Computed values

KAgSe (P4/nmm)
functional: vdW-DF2
C44: 10.61 GPa
isotropic Poisson ratio (VRH): 0.313
longitudinal wave velocity of the polycrystalline aggregate: 3.058 km/s
transverse elastic wave velocity in the polycrystal: 1.595 km/s
Debye temperature (elastic): 173.2 K

Ir6Cu6Al11Ga (P1), closely spaced impurity pair
functional: HSE06
remark: doubtful: it includes the strain energy of another functional's geometry
energy of the pair relative to the two isolated defects: -0.152 eV

NaMgCuF6 (P312), (11-20) facet, film 5.1 angstroms in thickness
functional: HISS
remark: doubtful: the run may have ended in a false, metastable or unconverged electronic or spin state
theoretical band-gap energy: 3.33 eV

KV2Cl6 (P-31m)
functional: r2SCAN
atomic volume: 26.6 Å³ per atom

Hf2Co2Au (P4/mbm)
functional: r2SCAN
lattice parameter a: 7.018 angstrom
cell parameter along the c axis: 3.169 angstrom
crystallographic density D_x: 14.30 g cm⁻³
mean distance to the closest neighbouring atom: 2.596 angstrom
smallest interatomic separation: 2.557 angstrom

Ba3SrRhAu (Pmm2)
functional: PET-OMat-S (machine-learned potential)
enthalpy of formation: -0.32 eV per atom

SrAg3Ga9 (P-1), neutral Ga-site vacancy (10-fold site), calculated in a cell of 26 atoms
functional: r2SCAN-L
electronic DOS in a window of about ±0.4 eV centered on the Fermi energy: 0.325 states/eV per atom

LiF2H (P63/mmc), neutral H-site vacancy, calculated in a cell of 32 atoms
functional: ωB97X
remark: doubtful
theoretical widest DOS gap near the Fermi level E_F: 9.678 eV

tetragonal Ag2CdI4 (I-42m)
functional: HSE06
enthalpy of formation: -0.63 eV per atom

NiCl2 (P63mc), isolated sheet, number of layers: 3
functional: rVV10
theoretical band-gap energy: 1.10 eV
measured: bulk NiCl2 (R-3m): band gap = 4.7 eV (single crystal, 100 K, photoconductivity)

β-Nb2C (P-31m), Rh substituting for Nb, 1 in 18
functional: optB88-vdW
electronic DOS in a window of about ±0.4 eV centered on the Fermi energy: 0.487 states/eV per atom

palmierite-type Sr3V2O8, Sn substitutional on vanadium, Sn doping level: 12.5%
functional: LDA+U
net spin magnetisation per cell: 0.975 μ_B

TiTa2V3C3 (P3m1), Mn substitutional on vanadium (site 1 of 3), site fraction 1/12
functional: PBEsol
ΔE_sub: 0.54 eV

Mg5IrPt4 (P4/mmm), neutral Ir vacancy, 40-atom cell
functional: PBEsol
electronic DOS in a window of about ±0.4 eV centered on the Fermi energy: 0.309 states/eV per atom

HfTiGa2 (P4/mmm), W substitutional on Hf, site fraction 1/8
functional: HSE06
ΔE_sub: 1.19 eV

Mg2Zn2S3Se (Pm), neutral Mg-site vacancy (next to 4 S), 32-atom host supercell, chemical potentials taken from the elemental phases
functional: HSE06
remark: doubtful: it includes the strain energy of another functional's geometry
energy of formation: 6.86 eV